Calculated properties

With PBEsol, we obtain for Cu₃PS₄ (space group Pm, No. 6) (+1.6% biaxial strain parallel to (001)) a computed E_gap of 0.0 eV.
With r2SCAN+rVV10, we obtain for ZrPbN₂ (space group P3m1, No. 156) (pressurized to 1.5 GPa) a computed E_gap of 1.1 eV.
Calculations on Ga₃InSe₄ (space group P3m1, No. 156) with r2SCAN+rVV10+SOC yield a computed E_gap of 1.1 eV.
With PBE0, we obtain for ZnMgTe₂ (space group R3m, No. 160) a computed E_gap of 3.0 eV.
Calculations on Cs₂Te₃ (space group Cmc2₁, No. 36) (+1.5% shear deformation between [100] and [010]) with r2SCAN yield a computed E_gap of 0.8 eV.
Calculations on Zn₃S₂Se (space group P3m1, No. 156) with mBJ yield a computed E_gap of 3.1 eV.
With PBEsol, we obtain for Cu₂AsCl (space group P3m1, No. 156) (+1% biaxial strain parallel to (0001)) a computed E_gap of 0.0 eV.
With GW (G₀W₀@LDA), we obtain for cubic WO₃ (+1% biaxial strain parallel to (110)) a computed E_gap of 1.1 eV. In the lab, WO3 (P21/c) shows a band gap of 2.7 eV (n-type).
With r2SCAN, we obtain for LiAuGa2 (space group Fm-3m) a computed E_gap of 0.0 eV.
With PBE, we obtain for Sn₃Si₇C₂ (space group P3m1, No. 156) (pressurized to 6 GPa) a computed E_gap of 0.0 eV.
Calculations on Zr₃HfO₈ (space group Amm2, No. 38) (+1.5% biaxial strain parallel to (001)) with HSE06@PBE yield a computed E_gap of 5.9 eV.
With PBE, we obtain for IrRhO₄ (space group Cmmm, No. 65) (pressurized to 16 GPa) a computed E_gap of 0.0 eV.
With PBE0@PBE, we obtain for SnSi₆Ge₇ (space group R3, No. 146) (-0.8% biaxial strain parallel to (0001)) a computed E_gap of 1.7 eV.
Calculations on Ru₂LaP₂ (space group I4/mmm, No. 139) with r2SCAN yield a computed E_gap of 0.0 eV. When Ru2LaP2 (I4/mmm) is measured, the band gap is 0 eV (a metal, no gap).
With PBE, we obtain for MoTaV₂P₄ (space group P6̄m2, No. 187) (-2% biaxial strain parallel to (0001)) a computed E_gap of 0.0 eV.
Calculations on SnSi₂O₆ (space group C2, No. 5) (-2.25% (001) biaxial strain, out-of-plane dimension fixed) with HSE06@PBE yield a computed E_gap of 5.2 eV.
Calculations on Sn9C (space group Cm) with WC yield a computed E_gap of 0.0 eV.
Calculations on AgMo (space group P4/nmm, No. 129) with WC yield a computed E_gap of 0.0 eV.
With B3LYP, we obtain for AlSc₃N₄ (space group P4̄3m, No. 215) a computed E_gap of 4.1 eV.
Calculations on Sr₂OCl₂ (space group Cmmm, No. 65) with LDA yield a computed E_gap of 3.2 eV.
Calculations on PbTiSr₂O₆ (space group I4/m, No. 87) with PBE0 yield a computed E_gap of 3.7 eV.
With PBEsol, we obtain for WZ GaAs (+3.6% uniaxial strain parallel to [112̄0]) a computed E_gap of 0.2 eV. When unstrained GaAs (F-43m) is measured, the band gap is 1.42 eV (300 K).
With r2SCAN, we obtain for PbGeSi2O8 (space group C2/m) a computed E_gap of 2.0 eV.
With HSE06, we obtain for InSc₂N₃ (space group Immm, No. 71) a computed E_gap of 2.3 eV.